Calculated properties

r2SCAN predicts that ScPd2Zn [P4/mmm] has a cell volume per atom of 16 Å³/atom.

PBEsol gives Mg3IrAu2 [P4/mmm] a density of states within about 0.2 eV of the Fermi energy of 0.299 states/eV per atom, a Hill-averaged shear modulus GH of 45.28 GPa, a polycrystalline Young's modulus (Hill) of 119.3 GPa, an elastic stiffness constant C11 of 159.5 GPa, an elastic stiffness constant C12 of 79.22 GPa and an elastic stiffness constant C13 of 96.17 GPa.

optB88-vdW gives InSe [C2/m] (-0.75% biaxial strain parallel to (100)) (remark: doubtful: it relaxed to a cell whose proportions differ from the given one's by over 8%) a theoretical min. direct gap of 1.006 eV. In experiments on unstrained InSe (hexagonal layered), the smallest direct gap is 1.4 eV.

HSE06 predicts that Na2CdSiSeTe3 [Cm] has a theoretical min. direct gap of 1.480 eV.

r2SCAN+D3(BJ) predicts that P3S3O2 [I4/mmm] has a cell volume per atom of 14 Å³/atom.

HSE12s+SOC gives HfIrAuIn [F-43m] a density of states within about 0.2 eV of the Fermi energy of 0.435 states/eV per atom and a Fermi-surface average of vF of 6.189 10⁵ m/s.

r2SCAN predicts that ZnBe4Se2Te3 [I-4m2] has an orientationally averaged effective hole mass (harmonic average) of 0.337 m_e.

AM05 predicts that Na2TlPO4 [I-42m] has a cell volume per atom of 15 Å³/atom.

r2SCAN gives LiCaRuGa3 [R3m] ((0001)-plane biaxial strain: +1.5%, cell clamped out of plane) a ⟨dNN⟩ of 2.713 angstrom, a shortest Ca–X distance (X in the first shell) of 3.058 angstrom and a distance from calcium to the furthest atom in its first coordination sphere of 3.306 angstrom.

PBEsol predicts that BaPb2Te3 [Immm] has an ω_max(Γ) of the simulation cell of 139.7 cm⁻¹.

HSE06 gives InAl3P3As [P3m1] a theoretical Eg of 2.1 eV.

r2SCAN+D3(BJ)-ATM gives ScRbO2 [P63/mmc] a formation energy from the elements of -2.7 eV/atom.

r2SCAN predicts that YCdIn2 [C2/m] has a cell length a of 6.490 angstrom, a cell length b of 6.518 angstrom, a unit-cell parameter c of 4.527 angstrom, a mass per unit volume of 7.475 g cm⁻³, a ⟨dNN⟩ of 3.222 angstrom and a mean interatomic distance between cadmium and its 12 nearest neighbouring atoms of 3.235 angstrom.

PBEsol+DMFT gives VMoN2 [P-3m1] a largest persistent d-electron local moment in the paramagnet of 0.280 μ_B, a maximum instantaneous local moment of a d shell of 1.729 μ_B and a mass enhancement m*/m of 1.319.

PBEsol gives YCrF6 [Fm-3m] a cell volume per atom of 17 Å³/atom.

HSE06 gives SbGa2NAs2 [Imm2] a formation energy from the elements of 0.1 eV/atom.

HSE06 gives Mg5SSe4 [Immm] (uniaxially strained by +1.2% along [010]) a theoretical min. direct gap of 2.748 eV.

HSE06 predicts that Ba4Pt [P2/m] has a cell volume per atom of 56 Å³/atom.

PBEsol gives Cs2SiAs2 [Ibam] a cell volume per atom of 35 Å³/atom. Measurements on it find a volume of 35.06 Å³/atom (diffraction).

HSE12s+SOC predicts that Pb4CdSTe4 [R3m] has an effective mass of electrons of 0.08 m_e.

r2SCAN gives Sr3LaFe4C4 [I4mm] an elastic stiffness constant C33 of 89.14 GPa, an elastic stiffness constant C44 of 6.21 GPa and a Poisson's ratio (Hill) of 0.300.

MACE-MPA-0 (machine-learned potential) gives TiFeCoSi [F-43m] (+1.5% biaxial strain parallel to (001)) a lowest Γ-point phonon frequency excluding acoustic modes (imaginary reported as negative) of 223.8 cm⁻¹.

PBEsol gives Cd2Mg3S3Se2 [Imm2] a cell volume per atom of 25 Å³/atom.

PET-OMat-S+D3(BJ) (machine-learned potential) gives AlBP2 [R3m] (P = 8 GPa) a lowest Γ-point phonon frequency excluding acoustic modes (imaginary reported as negative) of 139.3 cm⁻¹.

r2SCAN predicts that HfTaO4 [I41md] (on the lattice of HfVO4) has a density of states within about 0.4 eV of the Fermi energy of 0.438 states/eV per atom.

HISS predicts that YRe2Ga2C [P4/mmm] (with the lattice vectors of YMn2Ga2C) has a density of states within about 0.2 eV of the Fermi energy of 0.349 states/eV per atom.

MACE-MPA-0 (machine-learned potential) gives NaLi2YAs2 [P-3m1] a formation energy from the elements of -0.9 eV/atom.

HSE06 gives ScAuIn5 [P4/mmm] a cell volume per atom of 24 Å³/atom.

rVV10 gives CdPSeS2 [C2/m] a B0 of 28 GPa.

PBEsol gives CaMg2BiAs [P3m1] an elastic stiffness constant C13 of 24.67 GPa, an elastic stiffness constant C33 of 73.70 GPa, an elastic stiffness constant C44 of 33.44 GPa, a Poisson's ratio (Hill) of 0.233, a longitudinal wave speed cL in a polycrystal of 4.199 km s⁻¹ and a S-wave velocity of the polycrystalline material of 2.479 km s⁻¹.

r2SCAN+D3(BJ)-ATM predicts that CsNa2BiBr6 [R3] has an orientationally averaged effective hole mass (harmonic average) of 2.600 m_e.

PET-MAD-S 1.6+D3(BJ) (machine-learned potential) gives Cs2AlGaF8 [I4/mmm] (remark: doubtful: the cell and its end members may not have kept one structure) an enthalpy of mixing ΔH_mix from the P4/mmm end members CsAlF4 and CsGaF4 of 1.001 meV/atom.